First-principles data

trigonal AsBaMoO6 (space group P-31c) by MS1 => magnetic moment per atom 0.11 μ_B/atom
Co3Pt2Fe3 (space group R-3m) by r2SCAN+rVV10 => magnetic moment per atom 2.00 μ_B/atom
trigonal Mg4SSn2Te5 (space group P3m1) by TM => DOS near E_F (about ±0.4 eV) 0.050 states/eV per atom
rhombohedral In2Pd3Sn3 (space group R-3m) by r2SCAN+rVV10+SOC => mean atomic volume 20.2 Å³/atom
CoPt7 (space group I4/mmm) by DFT (PBEsol) => formation enthalpy -0.03 eV/atom
cubic Au (space group Fm-3m), (111) in-plane biaxial strain of +1.5% by MVS => DOS near E_F (about ±0.2 eV) 0.258 states/eV per atom, average Fermi velocity 14.83 10⁵ m/s
monoclinic Cd2K2SrTe4 (space group C2/m), (010) in-plane biaxial strain of -2.4% by r2SCAN meta-GGA (remark: doubtful) => m_e* 0.26 m0
KBa2O6Br (space group R-3) by HSE06 hybrid DFT => E_onset (α = 10 μm⁻¹) 5.326 eV, R at 589 nm 8.997 %, index of refraction at 589 nm 1.857, optical extinction coefficient at a wavelength of 589 nm 0.000, index of refraction at 193 nm 2.016, optical extinction coefficient at a wavelength of 193 nm 0.044
orthorhombic CdCu2MgO4 (space group Cmmm) by DFT (PBEsol) => mean atomic volume 10.2 Å³/atom
orthorhombic Br4Fr3K (space group Cmmm), -3% strain applied along the [010] axis by r2SCAN meta-GGA => m_e* 0.36 m0
C28H16S2 (space group P21/c), at 3 GPa by rVV10 => mean atomic volume 8.7 Å³/atom [measured: C28H16S2 (P21/c) at ambient pressure: volume = 10.14 Å³/atom (113 K, diffraction)]
rhombohedral K2Li2P2Sr (space group R-3m) by MACE-MPA-0 (machine-learned potential) => mean atomic volume 30.6 Å³/atom
kagome FeGe by HSE06 hybrid DFT => DOS near E_F (about ±0.2 eV) 0.302 states/eV per atom, degree of spin polarisation around E_F -8.52 %, modulus of rigidity (Hill average) 60.66 GPa, VRH Young's modulus 148.2 GPa, elastic stiffness c11 201.0 GPa, elastic stiffness c12 53.17 GPa
hexagonal NaPdSb (space group P63/mmc) by r2SCAN+SOC (remark: doubtful) => DOS near E_F (about ±0.2 eV) 0.474 states/eV per atom
MgLaNi2Ga2 (space group P-3m1) by HSE06 hybrid DFT (remark: doubtful: it includes the strain energy of another functional's geometry) => formation enthalpy -0.52 eV/atom
rhombohedral Al3In4NSb6 (space group R3m) by r2SCAN meta-GGA => mean atomic volume 29.8 Å³/atom
V5Co6Si (space group Cmmm) by BEEF-vdW => theoretical VBM–CBM gap 0.00 eV
rhombohedral At3P (space group R-3) by rev-vdW-DF2 => lowest q = 0 optical phonon frequency ν_opt (minus sign if imaginary) 33.34 cm^-1
monoclinic TaTiW4 (space group C2/m), +1.6% strain applied along the [010] axis by r2SCAN meta-GGA => maximum first-shell bond length around titanium 2.801 Å, mean lateral strain ε_lat -0.499 %
orthorhombic Au2CdGeTe4 (space group Pmm2) by DFT (PBEsol) => mean atomic volume 31.0 Å³/atom
cubic Ga2Ho (space group Fd-3m), lattice parameters set to HoAl2 values by DFT (PBEsol) => magnetic moment per atom 1.18 μ_B/atom
MnCo2Ni (space group I-4m2) by DFT (PBEsol) => DOS near E_F (about ±0.2 eV) 1.400 states/eV per atom, average Fermi velocity 1.903 10⁵ m/s, degree of spin polarisation around E_F 29.91 %, largest local spin magnetic moment μ_spin 1.811 μB
monoclinic Nb2Te6W (space group C2/m) by r2SCAN+D3(BJ) => formation enthalpy -0.36 eV/atom
TiTaCo3Ir (space group R3m) by mBEEF (remark: doubtful: it includes the strain energy of another functional's geometry) => formation enthalpy -0.36 eV/atom
Ba4Mg3Zn (space group P4/mmm), +2.4% biaxial strain in the (001) plane, other dimensions held by r2SCAN meta-GGA => DOS near E_F (about ±0.2 eV) 0.829 states/eV per atom, E_strain 5.439 meV/atom, average in-plane stress (tensile positive) 0.850 GPa
trigonal MoPtSe6Zr (space group P3m1) by r2SCAN+SOC => theoretical VBM–CBM gap 0.00 eV
hexagonal AuC2HgTa4 (space group P-6m2), lattice parameters set to Hf4AuHgC2 values by DFT (PBEsol) => DOS near E_F (about ±0.2 eV) 0.482 states/eV per atom
trigonal F6IrNaRb (space group P312) by SevenNet-0 (machine-learned potential) => modulus of rigidity (Hill average) 7.83 GPa, VRH Young's modulus 20.90 GPa, elastic stiffness c11 34.98 GPa, elastic stiffness c12 19.98 GPa, elastic stiffness c13 14.73 GPa, elastic stiffness c33 25.35 GPa
In2GaN3 (space group P3m1), on the lattice of In2AlN3 by r2SCAN meta-GGA => theoretical direct gap E_g,dir 0.424 eV
cubic BiPb3Pu4 (space group Pm-3m) by PET-OMat-S (machine-learned potential) (remark: not the ground state) => modulus of rigidity (Hill average) 11.31 GPa, VRH Young's modulus 31.43 GPa, elastic stiffness c11 119.6 GPa, elastic stiffness c12 11.32 GPa, elastic stiffness c44 0.43 GPa, polycrystalline Poisson's ratio ν (Hill average) 0.390
monoclinic F6InSb (space group C2/m) by r2SCAN meta-GGA => formation enthalpy -2.57 eV/atom
orthorhombic MgO5PdSr2 (space group Immm) by PBEsol+DMFT => maximum long-time d-shell magnetic moment in the paramagnetic phase 0.008 μB, largest unscreened (instantaneous) d-shell local moment 1.097 μB